Computed values

Y4Sb2O (space group I4/mmm, tetragonal)
functional: PBE
density of states within about 0.2 eV of the Fermi energy: 0.538 states/eV per atom

Sc3PbC (scandium lead carbide) (space group Pm-3m, cubic)
functional: PBEsol
Poisson's ratio (Voigt–Reuss–Hill average): 0.186
aggregate compressional wave velocity VP: 5.815 km/s
transverse wave speed cT in a polycrystalline solid: 3.611 km/s
Debye temperature from elastic constants: 449.9 K

ScGaO3 (scandium gallium oxide) (space group R3c, rhombohedral), under 2.5 GPa pressure
functional: GLLB-SC
computed VBM–CBM gap: 6.23 eV

Mo2S2SeTe (space group P3m1, trigonal), +0.5% biaxial strain parallel to (0001)
functional: PBE+rVV10L
hole effective mass (harmonic mean over directions): 1.052 m₀
strain energy Es: 0.640 meV per atom
mean in-plane stress σ∥ (positive = tensile): 1.065 GPa

Sr (space group Fm-3m)
functional: PBE
mean atomic volume: 54.7 Å³ per atom
experimental value: volume = 56.32 Å³/atom (diffraction)

ordered Ge0.5Si0.5O2 (space group Cmmm, orthorhombic), uniaxial strain ∥ [100]: -0.8%
functional: PET-OMAD-S (machine-learned potential)
strain energy Es: 0.827 meV per atom
σ (uniaxial, tension positive): -3.911 GPa

InGaAlP3 (indium gallium aluminum phosphide) (space group P3m1, trigonal)
functional: PBEsol
formation enthalpy: -0.36 eV/atom

AgCrTe2 (silver chromium telluride) (space group R3m, rhombohedral)
functional: r²SCAN
largest local magnetic moment (spin contribution): 3.288 μ_B